Calculated properties

formula	space group	case	measured	functional	remark	result
Sr3PdVO6	R-3c	-	-	PBE+U	-	largest on-site spin moment 2.520 μ_B
simple cubic As	-	-	As (R-3m): Young's modulus 75.8 GPa	PBE+D3(BJ)	-	mean density of states in a window of roughly ±0.2 eV centred on EF 0.418 states/eV per atom; mean Fermi speed 16.00 10⁵ m/s; shear modulus (VRH average) 42.38 GPa; Hill-averaged Young's modulus 109.2 GPa; relative energy vs. the Cmce polymorph 28.80 meV atom⁻¹; Poisson's ratio (Voigt–Reuss–Hill average) 0.289
IrNiSi2Ti2	Pmn21	-	-	GGA-PBEsol	-	calculated bandgap 0.0 eV
AlIn2N3	P-3m1	under 8 GPa	-	GLLB-SC	-	calculated minimum vertical band gap 2.217 eV
IrSi	Pm-3m	-	IrSi (Pnma): volume 13.99 Å³/atom (diffraction)	SevenNet-0 (machine-learned potential)	-	average volume per atom 13 A^3/atom
BP	P63/mmc	under 3 GPa	BP (zinc blende, F-43m) at ambient pressure: bulk modulus 173 GPa (elastic measurements)	rev-vdW-DF2	-	compression modulus 93 GPa
Zn3S2Se	P3m1	+2.4% biaxial strain in the (11-20) plane, other dimensions held	-	PBE+D3(BJ)	-	hole conductivity effective mass (directional harmonic mean) 0.320 mₑ; E(ε) − E(0) 12.02 meV atom⁻¹; avg. in-plane stress (+ = tension) 3.647 GPa
Br5KSn2	I4/mcm	-	-	GGA-PBEsol	doubtful: it includes the strain energy of another functional's geometry	formation energy from the elements -1.2 eV/atom
Au3Cu3Sn2	P-6m2	-1% biaxial strain in the (0001) plane	-	PET-OMat-S (machine-learned potential)	-	average volume per atom 17 A^3/atom
LaSi2TaO8	I-4m2	-	-	GGA-PBEsol	-	formation energy from the elements -2.9 eV/atom
Li4MgPbRh2	R3m	-	-	MACE-MPA-0 (machine-learned potential)	-	formation energy from the elements -0.3 eV/atom
10H-CSi	P3m1	+1.2% equibiaxial strain in (0001)	unstrained CSi (6H, P63mc): band gap 3.0 eV (UV-Vis-NIR transmission)	GGA-PBEsol	-	calculated bandgap 1.9 eV
MgO4Zn3	P3m1	-1.2% equibiaxial strain in (11-20)	-	GGA-PBEsol	-	(11-20) out-of-plane strain 1.363 %
Nb4AsP3	C2	+3% shear strain between [001] and [010]	-	GGA-PBE	doubtful	mean density of states in a window of roughly ±0.2 eV centred on EF 0.125 states/eV per atom
AgTi2	I4/mmm	under uniaxial strain of +3% in the [110] direction	-	PET-OMat-S (machine-learned potential)	-	average volume per atom 17 A^3/atom
C4Hf2NbTi	C2/m	-0.8% equibiaxial strain in (100)	-	GGA-PBEsol	-	mean density of states in a window of roughly ±0.2 eV centred on EF 0.231 states/eV per atom; E(ε) − E(0) 2.652 meV atom⁻¹; avg. in-plane stress (+ = tension) -4.748 GPa
BGaN2	P-6m2	-	-	HSE	-	calculated minimum vertical band gap 3.120 eV
WC-type CTa	-	-	-	LDA (VWN)	-	mean density of states in a window of roughly ±0.2 eV centred on EF 0.804 states/eV per atom; mean Fermi speed 3.776 10⁵ m/s
GeSi2Sn	P3m1	under uniaxial strain of +0.5% in the [0001] direction	-	GGA-PBEsol	-	calculated bandgap 0.0 eV
LuMg8Rb2Sb8Y	C2/m	-	-	PET-OMAD-S (machine-learned potential)	-	average volume per atom 29 A^3/atom
CuPtSn2	P-3m1	-	-	WC	-	Debye temperature from elastic constants 227.0 K
cubic GeTe	-	-	volume 27.16 Å³/atom (diffraction)	CHGNet 0.3.0 (machine-learned potential)	-	average volume per atom 27 A^3/atom
HfSi2	Fddd	-	HfSi2 (Cmcm): volume 16.23 Å³/atom (diffraction)	PET-MAD-S 1.6 (machine-learned potential)	-	average volume per atom 16 A^3/atom
orthorhombic tridymite (O2Si)	C2221	+0.75% equibiaxial strain in (001)	unstrained O2Si (amorphous): electronic permittivity 2.15 (high-frequency dielectric constant); unstrained O2Si (quartz, P3121): refractive index 1.553 (at 589.3 nm, 293 K)	GGA-PBEsol	-	minimum optical phonon frequency ω_min at the Γ point (imaginary modes negative) 45.99 cm⁻¹; mean clamped-ion dielectric constant 2.199; polarization-averaged long-wavelength refractive index 1.483
Al6TaTi	Cmmm	+3% equibiaxial strain in (001)	-	DFT-LDA	-	mean density of states in a window of roughly ±0.2 eV centred on EF 0.299 states/eV per atom; E(ε) − E(0) 26.33 meV atom⁻¹; avg. in-plane stress (+ = tension) 8.819 GPa
CuMnO2	C2/m	+5.4% shear strain between [001] and [010]	unstrained CuMnO2 (C2/m): ordered moment 3.03 μB (for Mn, 4 K, neutron powder diffraction)	r²SCAN	not the ground state	largest on-site spin moment 3.309 μ_B
vacancy-ordered double perovskite Cs2TeCl6	Fm-3m	-1.5% uniaxial strain along [110], other dimensions held	unstrained Cs2TeCl6 (Fm-3m): optical gap 2.51 eV (powder, optical absorption edge)	DFT-LDA	-	calculated bandgap 2.2 eV
anatase-type SnO2	I41/amd	+2.4% biaxial strain in the (001) plane, other dimensions held	unstrained SnO2 (cassiterite, P42/mnm): static permittivity 14 (natural mineral, dielectric-liquid separation method)	r²SCAN	-	total (electronic + ionic) dielectric constant 10
Al7GaP8	Pm	-	-	PET-MAD-S 1.6 (machine-learned potential)	-	formation energy from the elements -0.7 eV/atom
Ga4Al2P3As3	P3m1	-0.5% uniaxial strain along [11-20]	-	HSE06@PBE	-	calculated minimum vertical band gap 1.599 eV
AlGaSb2	R3m	-	-	PET-OMAD-S (machine-learned potential)	-	compression modulus 48 GPa
LiV2O5	Pmmn	-	LiV2O5 (Cmcm): volume 12.53 Å³/atom (diffraction)	MACE-MPA-0 (machine-learned potential)	-	average volume per atom 13 A^3/atom